Simulation summary

1. CrSnF₇ (C222₁): HSE computed energy gap 5.44 eV
2. La8Pd9Se12 (I-42d): HSE computed energy gap 1.97 eV
3. Zn₁₅PtTe₁₆ (I-42m): HSE computed energy gap 0.52 eV
4. PbZrO₃ (R-3): DD-r²SCANH with spin-orbit coupling computed energy gap 4.47 eV
5. Li₃BiZn₂O₆ (Fddd): HSE computed energy gap 3.03 eV
6. DyVO4 (I41/amd): HSE (remark: 4f levels left out) computed energy gap 4.49 eV [lab value: band gap 3.72 eV (powder, diffuse reflectance)]
7. NaLaTi₂O₆ (Pmn2₁): DD-RSH-CAM with spin-orbit coupling computed energy gap 4.59 eV
8. La₄Co₃WO₁₂ (P2₁/c): r²SCAN+U computed energy gap 2.07 eV
9. Mg2ZnBeTe4 (Pc): HSE computed energy gap 3.20 eV
10. Ca3Co2PdN2 (P-4m2): r²SCAN computed energy gap 0.00 eV
11. SbB₃O₆ (P6₃): HSE computed energy gap 5.06 eV
12. SrSi₄O₉ (P2₁): HSE computed energy gap 6.56 eV